Task: estimate the r2SCAN meta-GGA result for BaCdGe in P6₃/mmc.
Answer: magnetization M 0.00 μ_B/atom

Task: estimate the r2SCAN meta-GGA result for BaSr2CaCu2 in R3m.
Answer: average volume per atom 38.9 Å³ per atom

Task: estimate the HSE06 hybrid DFT result for CaGa₂Te₄ in I-4.
Answer: theoretical electronic band gap 2.29 eV

Q: What does r2SCAN meta-GGA give for CoGa₃ in P4₂/mnm?
A: The D_calc is 7.28 g/cm3, the E_coh is 3.50 eV atom⁻¹ and the density of states at the Fermi energy is 0.20 per eV per atom.

Task: estimate the r2SCAN meta-GGA result for Zr₃TaC₂N₂ in R-3m.
Answer: theoretical electronic band gap 0.00 eV

Q: What does DFT (PBE) give for ScOsSi in P-62m?
A: The formation energy from the elements is -0.81 eV atom⁻¹.

Q: What does PBE+U give for GdCrO₃ in Pnma?
A: The formation energy from the elements is -3.10 eV atom⁻¹.

Task: estimate the r2SCAN meta-GGA result for KCuFe₂Se₄ in P2.
Answer: magnetization M 0.00 μ_B/atom

Q: What does r2SCAN meta-GGA give for monoclinic Cu₂SiS₃?
A: The high-frequency dielectric constant ε∞ (r2SCAN) is 7.93.

Q: What does r2SCAN meta-GGA give for LaMoN3 in R3c?
A: The formation energy from the elements is -1.10 eV atom⁻¹.

Q: What does DFT (PBE) give for BiI3 in P63/m?
A: The average volume per atom is 58.2 Å³ per atom.
Experimentally, BiI3 (R-3) has a volume of 42.23 Å³/atom (diffraction).

Q: What does r2SCAN+rVV10 give for MgMn₃Te₄ in Fdd2?
A: The formation energy from the elements is -0.66 eV atom⁻¹.